At the MACE-MPA-0 (machine-learned potential) level, BaPbZr₂O₆ (#25) shows a shear modulus (Hill average) of 64.74 GPa and a Young's modulus (Hill average) of 167.8 GPa.
At the MACE-MPA-0 (machine-learned potential) level, TiWAl₂ (#65) shows a shear modulus (Hill average) of 45.84 GPa, a Young's modulus (Hill average) of 127.0 GPa, a Poisson's ratio (Hill average) of 0.386, a longitudinal speed of sound in a polycrystal of 5.700 km/s, a transverse speed of sound in a polycrystal of 2.458 km/s and an elastic Debye temperature of 330.7 K.
At the SevenNet-l3i5 (machine-learned potential) level, ScInGa2Se6 (P-3m1) shows a shear modulus (Hill average) of 9.53 GPa, a Young's modulus (Hill average) of 25.15 GPa, an elastic constant C11 of 59.18 GPa, an elastic constant C12 of 20.38 GPa, an elastic constant C13 of 10.39 GPa and an elastic constant C33 of 27.58 GPa.
According to MACE-MPA-0+D3(BJ) (machine-learned potential), ordered Ga₀.₅Al₀.₅As (#156) has a shear modulus (Hill average) of 33.39 GPa, a Young's modulus (Hill average) of 88.24 GPa, an elastic constant C11 of 130.1 GPa, an elastic constant C12 of 65.61 GPa, an elastic constant C13 of 46.93 GPa and an elastic constant C33 of 162.8 GPa.
At the PET-OMat-S (machine-learned potential) level, Ru2NiCu (Cm) shows a shear modulus (Hill average) of 75.99 GPa, a Young's modulus (Hill average) of 204.8 GPa, a Poisson's ratio (Hill average) of 0.347, a longitudinal speed of sound in a polycrystal of 5.525 km/s, a transverse speed of sound in a polycrystal of 2.673 km/s and an elastic Debye temperature of 383.8 K.
At the EAM (force field) level, CoAg (#187) shows a shear modulus (Hill average) of 45.85 GPa, a Young's modulus (Hill average) of 124.3 GPa, an elastic constant C11 of 225.9 GPa, an elastic constant C12 of 130.1 GPa, an elastic constant C13 of 95.94 GPa and an elastic constant C33 of 202.2 GPa.
At the PET-OMAD-S+D3(BJ) (machine-learned potential) level, InGaSeTe (#160) shows a shear modulus (Hill average) of 19.96 GPa, a Young's modulus (Hill average) of 50.22 GPa, an elastic constant C11 of 73.79 GPa, an elastic constant C12 of 24.48 GPa, an elastic constant C13 of 17.34 GPa and an elastic constant C33 of 51.92 GPa.
At the PET-OMat-S (machine-learned potential) level, InGa₂Sb₃ (#156) shows a shear modulus (Hill average) of 22.46 GPa, a Young's modulus (Hill average) of 56.73 GPa, an elastic constant C11 of 71.02 GPa, an elastic constant C12 of 28.61 GPa, an elastic constant C13 of 18.06 GPa and an elastic constant C33 of 87.55 GPa.
At the PBE level, PbSi₄Ge₅ (#119) shows a shear modulus (Hill average) of 40.60 GPa, a Young's modulus (Hill average) of 99.87 GPa, an elastic constant C11 of 121.0 GPa, an elastic constant C12 of 27.51 GPa, an elastic constant C13 of 39.47 GPa and an elastic constant C33 of 100.4 GPa.
Measurements on Pd (Fm-3m) find a shear modulus of 43 GPa (polycrystal), a Young's modulus of 112 GPa (fcc, 298 K), a C11 of 234.1 GPa (0 K, low-temperature limit), a C12 of 176 GPa (single crystal, 300 K) and a C44 of 71.37 GPa (single crystal, 293 K, ultrasonic). According to EAM (force field), fcc palladium has a shear modulus (Hill average) of 49.39 GPa, a Young's modulus (Hill average) of 136.6 GPa, an elastic constant C11 of 232.8 GPa, an elastic constant C12 of 175.7 GPa and an elastic constant C44 of 71.31 GPa.
According to GFN1-xTB (tight binding), ordered InP₀.₃₇₅As₀.₆₂₅ (#6) (ordering with Pm symmetry, 46% of pairs unlike) has a shear modulus (Hill average) of 17.58 GPa, a Young's modulus (Hill average) of 47.91 GPa, an energy relative to the Amm2 order with 42% unlike pairs of -1.290 meV/atom, a Poisson's ratio (Hill average) of 0.362, a Vickers hardness (empirical estimate) of 2.655 GPa and a longitudinal speed of sound in a polycrystal of 3.942 km/s.
According to PET-MAD-S 1.6 (machine-learned potential), In₂GaP₂As (#156) (same cell size and shape as In₂GaP₂Sb) has a shear modulus (Hill average) of 32.34 GPa, a Young's modulus (Hill average) of 79.19 GPa, an elastic constant C11 of 95.36 GPa, an elastic constant C12 of 26.64 GPa, an elastic constant C13 of 20.29 GPa and an elastic constant C33 of 105.8 GPa.
According to Stillinger-Weber (force field), CdZn₅S₄Se₂ (#156) has a shear modulus (Hill average) of 33.70 GPa, a Young's modulus (Hill average) of 88.75 GPa, an elastic constant C11 of 125.1 GPa, an elastic constant C12 of 56.47 GPa, an elastic constant C13 of 56.23 GPa and an elastic constant C33 of 138.4 GPa.
At the PET-OMat-S (machine-learned potential) level, Tl₂LiInCl₆ (#123) shows a shear modulus (Hill average) of 9.07 GPa, a Young's modulus (Hill average) of 23.57 GPa, an elastic constant C11 of 52.45 GPa, an elastic constant C12 of 13.81 GPa, an elastic constant C13 of 9.40 GPa and an elastic constant C33 of 22.39 GPa.
At the MACE-MPA-0 (machine-learned potential) level, Al2AsP (R-3m) shows a shear modulus (Hill average) of 43.21 GPa, a Young's modulus (Hill average) of 112.3 GPa, an elastic constant C11 of 150.0 GPa, an elastic constant C12 of 64.31 GPa, an elastic constant C13 of 68.01 GPa and an elastic constant C33 of 140.3 GPa.
At the optB86b-vdW level, Pb2CdSn3Te6 (P4/mmm) (remark: doubtful) shows a shear modulus (Hill average) of 24.66 GPa, a Young's modulus (Hill average) of 62.45 GPa, an elastic constant C11 of 75.40 GPa, an elastic constant C12 of 46.29 GPa, an elastic constant C13 of 10.22 GPa and an elastic constant C33 of 116.6 GPa.
Experiment gives unstrained AlAs (F-43m) a shear modulus of 42.4 GPa and a Young's modulus of 116 GPa. At the MACE-MPA-0 (machine-learned potential) level, WZ aluminium arsenide (same cell size and shape as GaAs) shows a shear modulus (Hill average) of 34.55 GPa, a Young's modulus (Hill average) of 90.93 GPa, an elastic constant C11 of 129.7 GPa, an elastic constant C12 of 62.73 GPa, an elastic constant C13 of 50.01 GPa and an elastic constant C33 of 156.2 GPa.
According to MACE-MPA-0 (machine-learned potential), ordered Sn₁.₅Ge₂.₅C (#44) has a shear modulus (Hill average) of 20.74 GPa, a Young's modulus (Hill average) of 56.73 GPa, a Poisson's ratio (Hill average) of 0.368, a Vickers hardness (empirical estimate) of 3.132 GPa, a longitudinal speed of sound in a polycrystal of 4.140 km/s and a transverse speed of sound in a polycrystal of 1.894 km/s.
At the PET-OMat-S (machine-learned potential) level, CoNiRu (#44) shows a shear modulus (Hill average) of 119.7 GPa, a Young's modulus (Hill average) of 300.3 GPa, a Poisson's ratio (Hill average) of 0.254, a longitudinal speed of sound in a polycrystal of 5.904 km/s, a transverse speed of sound in a polycrystal of 3.389 km/s and an elastic Debye temperature of 494.9 K.
Experimentally, Si (Fd-3m) has a shear modulus of 64.1 GPa and a Young's modulus of 179 GPa (single crystal, 298 K, whisker). At the GFN1-xTB (tight binding) level, hexagonal diamond elemental silicon shows a shear modulus (Hill average) of 44.78 GPa, a Young's modulus (Hill average) of 113.8 GPa, an elastic constant C11 of 150.7 GPa, an elastic constant C12 of 53.46 GPa, an elastic constant C13 of 41.77 GPa and an elastic constant C33 of 171.1 GPa.
According to rev-vdW-DF2, PCl₃ (phosphorus(III) chloride) (#173) has a shear modulus (Hill average) of 3.81 GPa, a Young's modulus (Hill average) of 9.75 GPa, an elastic constant C11 of 12.23 GPa, an elastic constant C12 of 4.01 GPa and an elastic constant C13 of 6.16 GPa.
As measured, MnS (Fm-3m) has a C11 of 143 GPa (NaCl structure), a C12 of 74 GPa (NaCl structure) and a C44 of 52 GPa (NaCl structure). According to SevenNet-l3i5 (machine-learned potential), α-manganese monosulfide (#225) (remark: not the ground state) has a shear modulus (Hill average) of 40.38 GPa, a Young's modulus (Hill average) of 95.39 GPa, an elastic constant C11 of 119.7 GPa, an elastic constant C12 of 14.95 GPa, an elastic constant C44 of 33.91 GPa and a Poisson's ratio (Hill average) of 0.181.
At the PET-MAD-S 1.6 (machine-learned potential) level, CdSiMoO₆ (#149) shows a shear modulus (Hill average) of 55.75 GPa, a Young's modulus (Hill average) of 148.6 GPa, an elastic constant C11 of 321.0 GPa, an elastic constant C12 of 170.6 GPa, an elastic constant C13 of 79.70 GPa and an elastic constant C33 of 158.6 GPa.
According to PET-OMat-S (machine-learned potential), MoPdSi₂ (#4) has a shear modulus (Hill average) of 66.33 GPa and a Young's modulus (Hill average) of 175.5 GPa.
According to PBE+D3(BJ), HgBrI (#115) has a shear modulus (Hill average) of 4.99 GPa, a Young's modulus (Hill average) of 13.44 GPa, an elastic constant C11 of 31.38 GPa, an elastic constant C12 of 5.91 GPa and an elastic constant C13 of 12.15 GPa.
According to rigid-ion Morse (force field), Ca₂ZrTiO₆ (#99) has a shear modulus (Hill average) of 82.40 GPa, a Young's modulus (Hill average) of 209.7 GPa, a Poisson's ratio (Hill average) of 0.272, a longitudinal speed of sound in a polycrystal of 8.011 km/s, a transverse speed of sound in a polycrystal of 4.480 km/s and an elastic Debye temperature of 635.5 K.
According to PBEsol, LiAlF₄ (lithium aluminum tetrafluoride) (#215) has a shear modulus (Hill average) of 15.59 GPa, a Young's modulus (Hill average) of 42.16 GPa, an elastic constant C11 of 55.18 GPa, an elastic constant C12 of 43.82 GPa and an elastic constant C44 of 29.77 GPa.
At the SevenNet-l3i5 (machine-learned potential) level, ScBi2AlO6 (R3) shows a shear modulus (Hill average) of 50.19 GPa, a Young's modulus (Hill average) of 134.4 GPa, an elastic constant C11 of 239.2 GPa, an elastic constant C12 of 133.1 GPa, an elastic constant C13 of 99.25 GPa and an elastic constant C33 of 158.1 GPa.
At the MACE-MPA-0 (machine-learned potential) level, HgY (Pm-3m) shows a shear modulus (Hill average) of 23.63 GPa, a Young's modulus (Hill average) of 62.99 GPa, an elastic constant C11 of 83.22 GPa, an elastic constant C12 of 52.51 GPa, an elastic constant C44 of 31.56 GPa and a Poisson's ratio (Hill average) of 0.333.
At the optB88-vdW level, delafossite silver indium oxide (#166) shows a shear modulus (Hill average) of 21.73 GPa, a Young's modulus (Hill average) of 61.22 GPa, an elastic constant C11 of 161.3 GPa, an elastic constant C12 of 68.40 GPa and an elastic constant C13 of 71.87 GPa.
According to MACE-MPA-0 (machine-learned potential), GeC₃O₈ (#5) has a shear modulus (Hill average) of 66.81 GPa, a Young's modulus (Hill average) of 152.3 GPa, a Poisson's ratio (Hill average) of 0.140, a longitudinal speed of sound in a polycrystal of 6.773 km/s, a transverse speed of sound in a polycrystal of 4.382 km/s and an elastic Debye temperature of 678.0 K.
At the PET-OMat-S (machine-learned potential) level, Mg₂Zn₂TeSe₃ (#42) shows a shear modulus (Hill average) of 19.79 GPa, a Young's modulus (Hill average) of 51.98 GPa, a Poisson's ratio (Hill average) of 0.313, a longitudinal speed of sound in a polycrystal of 4.160 km/s, a transverse speed of sound in a polycrystal of 2.170 km/s and an elastic Debye temperature of 241.4 K.